DFT results

Compound; Space group; System; Method; Volume [Å³/atom]; observed
Hf4S5; No. 139; -; r²SCAN+rVV10; 18.2; -
Sn2PO4F; No. 4; nonmagnetic calculation; r²SCAN+rVV10; 15.5; -
FeBi2Te5; No. 10; -; r²SCAN+rVV10; 30.6; -
V2AlO4; No. 74; -; r²SCAN+U; 9.9; V2AlO4 (Fd-3m): volume = 9.82 Å³/atom (diffraction)
Bi2PbAg2Ba2Te4; No. 166; -; r²SCANh; 36.7; -
CoSbF6; No. 2; -; r²SCAN+U+rVV10; 13.1; -
CoMgO3; No. 70; -; r²SCAN+U; 10.0; -
Al3NiSiN5; No. 55; -; r2SCAN; 10.4; -
NaAl(CO3)2·10H2O; P-1; -; r²SCAN+rVV10; 7.8; -
Cr2CdTe2; No. 115; -; r2SCAN; 28.0; -
WScP2; No. 2; -; r²SCAN+rVV10; 16.4; -
SnWSe5; P1; -; r²SCAN+rVV10; 25.1; -
WIn3O6; No. 99; -; r2SCAN; 16.0; -
FeSc2RuTe6; P4/mmm; -; r²SCAN+rVV10; 24.4; -
ZnCoMn2; No. 44; -; r2SCAN; 13.0; -
Cr2GeTe3; P-31m; -; r²SCAN+rVV10; 25.8; -